Simulation summary

Formula & Space group & Case & Functional & Remark & Result & experiment \\
\hline
tetragonal GeSi$_{5}$N$_{8}$ & I$\bar{4}$, No. 82 & -1% biaxial strain in the (110) plane & GFN1-xTB (tight binding) & - & volume 10.5 A^3/atom & - \\
SnSSe & - & sheet & HSE06 & - & VBM depth below vacuum 6.66 eV & - \\
InGa3AlP5 & R3m & - & GFN1-xTB (tight binding) & - & Θ$_{D}$ (elastic) 365.4 K & - \\
tetragonal LaRhPb$_{3}$ & I4mm, No. 107 & - & WC & - & volume 27.0 A^3/atom & - \\
monoclinic Pt$_{3}$Hg$_{3}$In$_{2}$ & Pm, No. 6 & - & PET-OMat-S (machine-learned potential) & - & ΔH$_{f}$ -0.11 eV atom⁻¹ & - \\
Ru2RhCoAl4 & P4/mmm & - & PBE & - & calculated electronic band gap 0.00 eV & - \\
alpha-Ga & - & - & r2SCAN & - & volume 19.4 A^3/atom & volume = 19.59 Å³/atom (diffraction) \\
CdTe & - & -1% biaxial strain in the (110) plane & PBEsol & - & volume 33.9 A^3/atom & unstrained CdTe (F-43m): volume = 34.01 Å³/atom (diffraction) \\
monoclinic Li$_{5}$Fe$_{2}$V$_{5}$O$_{12}$ & C2, No. 5 & - & PBE+U & - & maximum local spin moment 3.710 μ_B & - \\
tetragonal Cd$_{3}$F$_{2}$Br$_{4}$ & I4/mmm, No. 139 & - & r2SCAN & without LO-TO splitting & top zone-centre optical mode 495 cm-1 & - \\
NiO & R-3m & +3% biaxial strain in the (11-20) plane & WC & - & maximum local spin moment 1.305 μ_B & unstrained NiO (rhombohedral, R-3m): ordered moment = 2 μB (for Ni, neutron diffraction) \\
tetragonal LuBa$_{2}$Cu$_{3}$O$_{6}$ & P4/mmm, No. 123 & +2.4% uniaxial strain along [001] & PW91 & - & calculated electronic band gap 0.00 eV & - \\